According to SCAN, trigonal Cd₂MgPAs (P3m1) (uniaxially strained by +3.6% along [112̄0], zero transverse strain) has a calculated bandgap energy of 0.28 eV.
According to optB88-vdW, cubic AgCd (Pm3̄m) has a cell volume per atom of 19.8 Å3/atom. When AgCd (Pm-3m) is measured, the volume is 18.46 Å³/atom (diffraction).
At the r²SCAN level, monoclinic MoW₂Nb (Pm) (uniaxially strained by +1.5% along [100]) shows a density of states within about 0.2 eV of the Fermi energy of 0.383 states/eV per atom, a Fermi-surface average of v_F of 7.789 10⁵ m/s, a total energy per atom referenced to zero strain of 2.547 meV atom⁻¹ and an applied uniaxial stress (σ > 0 for tension) of 3.501 GPa.
According to PET-MAD-S 1.6 (machine-learned potential), Ti4CN3 (C2/m) (+0.8% uniaxial strain along [100]) has a cell volume per atom of 9.8 Å3/atom.